Calculated properties

crystal  symmetry  system  measured  theory  result
NaAlSi  P4/nmm, no. 129  Mg(Na) center, 6.25% Mg  -  r2SCAN  lattice constant a 4.122 Å; lattice constant c 7.192 Å; mean distance from the doped site to its 13 nearest neighbours 3.268 Å; change in volume per atom -0.943 %
In4S5Se  C2, no. 5  -  -  r2SCAN  lattice constant a 11.55 Å; lattice constant b 6.645 Å; lattice constant c 7.147 Å
baddeleyite-type hafnium dioxide  -  F(O) center (4-fold site), 1 in 16  -  r2SCAN  lattice constant a 5.121 Å; lattice constant b 5.158 Å; lattice constant c 5.316 Å; mean distance from the doped site to its 4 nearest neighbours 2.284 Å; change in volume per atom 1.157 %
massicot (lead monoxide)  -  -  a = 5.891, b = 5.489, c = 4.775 Å (diffraction, on the paper's own axes)  r²SCAN+rVV10  lattice constant a 5.930 Å; lattice constant b 5.509 Å; lattice constant c 4.706 Å
wurtzite silicon carbide  -  Sb(Si) center, 1 in 18  -  r2SCAN  lattice constant a 3.109 Å; lattice constant c 5.076 Å; mean distance from the doped site to its 4 nearest neighbours 2.092 Å; change in volume per atom 2.845 %
CuAl2O2S2  Imma, no. 74  -  -  PBEsol  lattice constant a 5.931 Å; lattice constant b 7.169 Å; lattice constant c 8.487 Å
kyanite (Al2SiO5)  -  Pb(Al) center (site 3 of 4), 1 in 8  -  r2SCAN  lattice constant a 5.758 Å; lattice constant b 7.278 Å; lattice constant c 8.111 Å; mean distance from the doped site to its 6 nearest neighbours 2.242 Å; change in volume per atom 8.473 %
TiSi2  Immm  -  TiSi2 (orthorhombic, Fddd): density 4 g/cm³  PBE  lattice constant a 2.965 Å; lattice constant b 3.413 Å; lattice constant c 8.415 Å; density 4.056 g/cm³; mean distance to the nearest neighbour 2.644 Å; shortest distance between two atoms 2.626 Å